First-principles data

Cd$_3$BeSe$_2$Te$_2$ in Pmm2; HSE12s; theoretical E$_g$ (direct) 1.587 eV
PdTiBa$_2$O$_6$ in Fm-3m; rSCAN; theoretical E$_g$ (direct) 0.796 eV
BiSeBr in P2$_1$/m; HSE06+D3; theoretical E$_g$ (direct) 2.337 eV [measured: BiSeBr (Pnma): smallest direct gap 1.54 eV (film, room-temperature photoluminescence peak)]
ordered Cs$_{0.5}$K$_{0.5}$S in Imm2, on the lattice of CsRbS2; HSE06; theoretical E$_g$ (direct) 2.985 eV